Calculated properties

Within HSE06, Pb7STe6 in R-3m is found to have a calculated bandgap of 1.07 eV.
TaCu5 in C2/m was studied in r²SCAN, where its cell volume per atom equals 12.7 Å³ per atom.
HfZr3NbN5 in Imm2 was studied in GGA-PBEsol, where its cell volume per atom equals 11.4 Å³ per atom.
Within r2SCAN+rVV10, WTe3 in Cmcm (on the lattice of NbTe3) is found to have a mean density of states in a window of roughly ±0.2 eV centred on E_F of 0.473 states/eV per atom, a VRH shear modulus G of 21.86 GPa, a polycrystalline Young's modulus (Hill) of 54.35 GPa and a Hill-averaged Poisson ratio of 0.243.
GaVO4 in Cmmm was studied in TASK, where its electron effective mass m* equals 0.87 mₑ.
ZrS2 in Fd-3m was studied in MS-PBEl, where its formation energy from the elements equals -1.57 eV atom⁻¹. In experiments on ZrS2 (P-3m1), the formation enthalpy is -573 kJ/mol (powder, assessed value from the OECD NEA thermochemical review).
BaAg2Ga in R-3m was studied in HSE06, where its calculated bandgap equals 0.00 eV.
Within HSE06, CsK5As2 in P3m1 (remark: doubtful: it includes the strain energy of another functional's geometry) is found to have a formation energy from the elements of -0.35 eV atom⁻¹.
Within r²SCAN, Ti3MoC4 in I4/mmm is found to have a mean density of states in a window of roughly ±0.2 eV centred on E_F of 0.287 states/eV per atom.
Within r²SCAN, BeAg2TiTe4 in Ama2 is found to have a calculated bandgap of 0.63 eV.
Ba2PtNi3 in R-3m (+2% strain along the [0001] axis, no transverse cell relaxation) was studied in BEEF-vdW, where its mean density of states in a window of roughly ±0.2 eV centred on E_F equals 0.489 states/eV per atom.
Within GGA-PBEsol, InAl4BN6 in Cm is found to have a strong-absorption onset (α = 10 μm⁻¹) of 3.630 eV, a R(589 nm) of 18.00 %, an optical constant n at 589 nm of 2.474, an extinction coefficient κ (λ = 589 nm) of 0.000, an optical constant n at 193 nm of 2.554 and an extinction coefficient κ (λ = 193 nm) of 1.184.
Within GW (G0W0 from PBE), GeSiO4 in I41md (under biaxial strain of -1.5% in the (001) plane) is found to have a calculated direct gap E_g,dir of 5.925 eV.
Within GGA-PBEsol, EuAgTeF in P4/nmm (keeping the EuAgSeF lattice) is found to have a magnetic moment per atom of 1.75 μB per atom.
Within MS0, MgHf4Co5 in P4/mmm (remark: doubtful: it includes the strain energy of another functional's geometry) is found to have a formation energy from the elements of -0.31 eV atom⁻¹.
Pt6InAl in P4/mmm was studied in r²SCAN, where its length of lattice vector a equals 3.953 Å, its c equals 7.911 Å, its density equals 17.63 g/cc and its mean nearest-neighbour distance equals 2.745 Å.